Computed values

We ran r2SCAN+rVV10 on Sc$_{2}$BiF$_{3}$ (Cmcm) and found that its average volume per atom is 19.1 Å^3/atom.
When MnLi$_{2}$N$_{2}$ (P4$_{2}$/nmc) is calculated with r2SCAN, the average volume per atom is 9.5 Å^3/atom.
When CrAu$_{2}$PtO$_{6}$ (P2) is calculated with r2SCAN+U, the average volume per atom is 12.2 Å^3/atom.
When MnGeO$_{5}$B (P2$_{1}$/c) is calculated with r2SCAN+U, the average volume per atom is 9.2 Å^3/atom.
When Sc$_{2}$Te$_{3}$ (R-3c) is calculated with r2SCAN, the average volume per atom is 30.5 Å^3/atom. In the lab, Sc2Te3 (Fddd) shows a volume of 29.41 Å³/atom (298 K, diffraction).
We ran r2SCAN+rVV10 on HfAuBiTe$_{4}$ (P2/m) and found that its average volume per atom is 32.3 Å^3/atom.
When MgNiAl4 (I4/mcm) (no spin) is calculated with r2SCAN, the average volume per atom is 16.4 Å^3/atom.
We ran r2SCAN+rVV10 on SbSiTe2 (P-3m1) (NM calculation) and found that its average volume per atom is 30.5 Å^3/atom.
We ran r2SCAN+rVV10 on GaC$_{3}$N$_{5}$ (P1) and found that its average volume per atom is 13.7 Å^3/atom.
When IrO$_{2}$ (P4$_{2}$/mnm) is calculated with PBEsol, the average volume per atom is 10.5 Å^3/atom. Measurements on it find a volume of 10.68 Å³/atom (diffraction).
We ran r2SCAN on MgScAlO4 (R3m) and found that its average volume per atom is 10.8 Å^3/atom.
When BaSrGa2Se5 (Pbca) is calculated with r2SCAN+rVV10, the average volume per atom is 27.4 Å^3/atom.
We ran r2SCAN on Cs4ScMg3Mn4Bi8 (P42/mmc) and found that its average volume per atom is 35.5 Å^3/atom.
We ran r2SCAN on Ca2CrNbN4 (P2/m) and found that its average volume per atom is 11.7 Å^3/atom.
We ran r2SCAN+rVV10 on Si$_{3}$S$_{4}$ (C2) and found that its average volume per atom is 21.6 Å^3/atom.
We ran r2SCAN+rVV10 on GeSe3S (P1) and found that its average volume per atom is 25.9 Å^3/atom.
We ran r2SCAN+rVV10 on Mo2PN4 (Fd-3m) and found that its average volume per atom is 9.8 Å^3/atom.
We ran r2SCAN on NiBTe$_{3}$ (R-3) and found that its average volume per atom is 23.7 Å^3/atom.
When SnMgO (P3m1) is calculated with r2SCAN+rVV10, the average volume per atom is 15.6 Å^3/atom.
When Au$_{3}$V$_{2}$P$_{3}$ (C2/m) is calculated with r2SCAN+rVV10, the average volume per atom is 15.1 Å^3/atom.
We ran r2SCAN on WHfSi (Pnma) and found that its average volume per atom is 16.4 Å^3/atom.
We ran r2SCAN on AlSc$_{4}$N$_{5}$ (Pmn2$_{1}$) and found that its average volume per atom is 11.2 Å^3/atom.
We ran r2SCAN on Ru$_{4}$Fe$_{3}$Cr (P4/mmm) and found that its average volume per atom is 13.1 Å^3/atom.
We ran r2SCAN on Mo$_{2}$BeMgN$_{4}$ (R3m) and found that its average volume per atom is 9.3 Å^3/atom.